Computed values

Within the RPA on the volume (on PBEsol's orbitals), SnS2 [Fd-3m] is found to have a RPA atomic volume of 22.95 Å^3/atom.
In experiments on Zr2N2S (P-3m1), the volume is 14.43 Å³/atom (diffraction). Within the RPA on the volume (on PBEsol's orbitals), Zr2N2S [P-3m1] is found to have a RPA atomic volume of 14.46 Å^3/atom.
NaNbTeO6 [R3] was studied in the RPA on the volume (on PBEsol's orbitals), where its RPA atomic volume equals 12.38 Å^3/atom.
Experiment gives NaPN2 (I-42d) a volume of 10.78 Å³/atom (diffraction). Within the RPA on the volume (on PBEsol's orbitals), chalcopyrite NaPN2 is found to have a RPA atomic volume of 10.75 Å^3/atom.
Within the RPA on the volume (on PBEsol's orbitals), Cs2Te [Fm-3m] is found to have a RPA atomic volume of 58.09 Å^3/atom.
When NaInSi2O6 (C2/c) is measured, the volume is 11.59 Å³/atom (diffraction). Within the RPA on the volume (on PBEsol's orbitals), NaInSi2O6 pyroxene is found to have a RPA atomic volume of 11.64 Å^3/atom.
Within the RPA on the volume (on PBEsol's orbitals), KInAt4 [I-42m] is found to have a RPA atomic volume of 49.77 Å^3/atom.
NaLu2AuO4 [R-3m] was studied in the RPA on the volume (on PBE's orbitals), where its RPA atomic volume equals 14.95 Å^3/atom.
ZnBe2N2 [I-4m2] was studied in the RPA on the volume (on PBEsol's orbitals), where its RPA atomic volume equals 9.29 Å^3/atom.
Within the RPA on the volume (on PBEsol's orbitals), FrCsSe2 [P63/mmc] is found to have a RPA atomic volume of 43.56 Å^3/atom.
Within the RPA on the volume (on PBEsol's orbitals), RbNa2BN2 [I4/mmm] is found to have a RPA atomic volume of 15.75 Å^3/atom.
Within the RPA on the volume (on PBE's orbitals), Tl2SiF6 [Fm-3m] is found to have a RPA atomic volume of 17.08 Å^3/atom.